Simulation summary

rSCAN predicts that rock-salt TiC in Fm-3m, No. 225 (remark: without LO-TO splitting) has a top optical phonon of 515 cm-1.

DFT-r2SCAN predicts that Sc2O3 in R-3c, No. 167 ([1-100] axis strained uniaxially by -3%) (remark: without LO-TO splitting) has a top optical phonon of 662 cm-1. In the lab, unstrained Sc2O3 (Ia-3) shows a highest zone-centre phonon of 669 cm⁻¹ (powder, Raman).